Calculated properties

1. GaAlP2 [P-4m2], +1.5% uniaxial strain along [001]: DFT (PBEsol) mean transverse strain -0.476 %
2. HfTiNbN3 [P3m1]: PET-OMAD-S (machine-learned potential) formation energy -1.69 eV/atom
3. Co3AuSb8 [R-3]: DFT (PBE) largest spin moment on one atom 0.000 μB
4. Ni3Pd [Fm-3m], at 8 GPa: MEAM (force field) (remark: without LO-TO splitting) highest zone-center phonon 294 cm-1
5. ordered Ba0.5Sr0.5Sb2O6 [P2/m]: DFT (PBEsol) volume 15.3 Å³/atom
6. Pt2Mo-type VNi2 [Immm], -1.5% biaxial strain in the (100) plane, other dimensions held: r2SCAN meta-GGA mean Fermi velocity 3.590 10⁵ m/s, energy relative to the unstrained cell 9.092 meV/atom, mean in-plane stress, positive in tension -8.916 GPa
7. InSb, cell parameters taken from GaSb: DFT-LDA shear modulus (Hill average) 19.12 GPa, Young's modulus (Hill average) 54.16 GPa, elastic constant C11 123.4 GPa, elastic constant C12 100.6 GPa, elastic constant C44 26.99 GPa [lab value: unstrained InSb (zincblende, F-43m): shear modulus = 24.2 GPa (isotropic polycrystal average), Young's modulus = 61.9 GPa (isotropic polycrystal average)]
8. Cu2CdSnO4 [C2/m], +1.5% (001) biaxial strain: MACE-MPA-0 (machine-learned potential) energy relative to the unstrained cell 3.941 meV/atom, mean in-plane stress, positive in tension 2.837 GPa
9. CaZn2 [P6/mmm]: DFT (PBE) volume 21.9 Å³/atom
10. ordered Sn0.5Ge0.5Se0.25Te0.75 [Pm], -0.5% (001) biaxial strain: r2SCAN+rVV10 (remark: doubtful: two programs disagree under rev-vdW-DF2) lattice constant a 4.664 Å
11. KBSi2O6 [P212121], -1.5% uniaxial strain along [001]: r2SCAN meta-GGA longest distance from K to its first shell of neighbours 2.666 Å, mean transverse strain 0.272 %
12. TiWRu2 [P4/mmm]: PET-MAD-S 1.6 (machine-learned potential) (remark: without LO-TO splitting) highest zone-center phonon 281 cm-1
13. InBN2 [P3m1]: r2SCAN meta-GGA volume 10.6 Å³/atom
14. HfNbCN [R3m]: r2SCAN meta-GGA formation energy -1.32 eV/atom
15. Ti2CN [R-3m], +1% (0001) biaxial strain: DFT (PBEsol) density of states within about 0.2 eV of the Fermi level 0.323 states/eV per atom, mean Fermi velocity 6.029 10⁵ m/s, energy relative to the unstrained cell 3.437 meV/atom, mean in-plane stress, positive in tension 5.892 GPa
16. Ti3Fe3Sn2 [P-6m2]: vdW-DF-C09 density of states within about 0.2 eV of the Fermi level 1.120 states/eV per atom, spin polarisation near the Fermi level 1.73 %, largest spin moment on one atom 2.016 μB
17. VFeSb [F-43m]: HSE03 calculated smallest direct gap 1.821 eV
18. SrPbHf2O6 [Amm2], -2.4% uniaxial strain parallel to [010]: PET-OMat-S+D3(BJ) (machine-learned potential) energy relative to the unstrained cell 6.303 meV/atom, uniaxial stress, positive in tension -6.051 GPa
19. w-BN [P63mc], +1.5% uniaxial strain along [0001], other dimensions held: DFT (PBEsol) mean distance to the nearest neighbour 1.562 Å, shortest distance from N to its first shell of neighbours 1.562 Å, longest distance from N to its first shell of neighbours 1.599 Å
20. ordered MoTiSi1.5Ge0.5 [Pm]: DFT (PBEsol) volume 14.8 Å³/atom
21. Mn3Pt3SbP2 [P-6]: r2SCAN meta-GGA density of states within about 0.2 eV of the Fermi level 0.301 states/eV per atom, spin polarisation near the Fermi level 32.77 %, largest spin moment on one atom 3.958 μB
22. SiAsCl [Ima2], at 1.5 GPa: GW (G0W0 from PBE) calculated smallest direct gap 1.754 eV
23. ZrSnTe4, freestanding sheet: DFT-LDA lattice constant a 3.881 Å, lattice constant b 7.088 Å, mean distance to the nearest neighbour 2.875 Å, height between the outermost atoms 3.554 Å, shortest distance from Zr to its first shell of neighbours 2.863 Å, longest distance from Zr to its first shell of neighbours 2.874 Å
24. rock-salt ScN: DFT-LDA volume 10.9 Å³/atom [lab value: volume = 11.46 Å³/atom (diffraction)]